MoIrCo (space group No. 11); HSE06; calculated band gap: 0.0 eV
Hf2ScN (space group No. 194); mBEEF; calculated band gap: 0.0 eV
C4H4GaI3N2 (space group No. 2), +0.8% isotropic strain within the (001) plane; HSE06+D3(BJ); calculated band gap: 3.3 eV
K2H4CoSe2O10 (space group No. 2); HSE06; calculated band gap: 4.0 eV
C8H6N2O2Te4 (space group No. 2), +2% biaxial (010) strain at constant perpendicular cell length; v2-sregTM (remark: doubtful: the gap is so narrow that the bands may be crossed or inverted); calculated band gap: 0.1 eV
Hf2TiS4Se2 (space group P3m1); rev-vdW-DF2 (remark: doubtful: the gap is so narrow that the bands may be crossed or inverted); calculated band gap: 0.0 eV
AgYIn2I6 (space group No. 146); r²SCANh; calculated band gap: 2.6 eV
L12 PtNi3 (space group Pm-3m), spins ferromagnetic; GW (G₀W₀@PBEsol); calculated band gap: 0.0 eV
ScBi2SeS3Cl (space group No. 8), -0.75% isotropic strain within the (001) plane; HSE06 (remark: doubtful: a label or description may not fit the structure that was computed); calculated band gap: 2.5 eV
AlNb3 (space group No. 71); PBEsol; calculated band gap: 0.0 eV; vs observed: AlNb3 (Pm-3n): band gap = 0 eV (a metal, no gap)
SrPd2CdAl (space group No. 119); HSE06; calculated band gap: 0.0 eV
chalcopyrite AgInSe2 (space group I-42d), +1% biaxial strain in the (110) plane; HSE06; calculated band gap: 1.0 eV; vs observed: unstrained AgInSe2 (I-42d): band gap = 1.18 eV
pyrite-type GeN2, +1% biaxial (001) strain at constant perpendicular cell length; HSEsol; calculated band gap: 3.5 eV
CdInAsTe (space group No. 160); PBEsol0; calculated band gap: 1.1 eV
C2H3AuClN (space group P21/m), at 1 GPa; GW (G₀W₀@r²SCAN); calculated band gap: 5.3 eV
C6HF5O (space group No. 9), -1% [100] uniaxial strain; rVV10; calculated band gap: 2.6 eV
Sc3AlN4 (space group P21/m); HSE06; calculated band gap: 1.3 eV
Cu2HgZrS2Te2 (space group No. 5); OFR2; calculated band gap: 0.3 eV
BaMnNiP2 (space group No. 119); r2SCAN; calculated band gap: 0.0 eV
Sr2Bi2O7 (space group No. 74); HSE06; calculated band gap: 1.6 eV
Mg2Cd5STe6 (space group No. 8), +1% [010] uniaxial strain; HSE06; calculated band gap: 1.8 eV
ZrTiS4 (space group No. 10), +3% isotropic strain within the (100) plane; HSE06+D3; calculated band gap: 1.3 eV
C4H8N10O8 (space group P-1), at 3 GPa; HSEsol; calculated band gap: 3.6 eV
CuAg4Zn4 (space group No. 139); HSE06; calculated band gap: 0.0 eV
CaCu4In (space group No. 216), under an applied pressure of 6 GPa; r²SCAN+rVV10; calculated band gap: 0.0 eV
PtPd2Tl (space group No. 123); LAK; calculated band gap: 0.0 eV
orthorhombic I (space group Cmce); DD-PBE0; calculated band gap: 1.4 eV; vs observed: band gap = 1.25 eV (bulk crystalline iodine)
HgZnSSe (space group No. 186); HSE06; calculated band gap: 1.2 eV
TiSiC2 (space group No. 160); OFR2; calculated band gap: 0.0 eV
B4PAsSb2 (space group No. 38), under an applied pressure of 1 GPa; TASK; calculated band gap: 0.8 eV
HCl3 (space group P21/m); MVS; calculated band gap: 2.4 eV
ScGe2BiTe5 (space group No. 156), -3% biaxial (0001) strain at constant perpendicular cell length; evGW0@r²SCAN; calculated band gap: 0.8 eV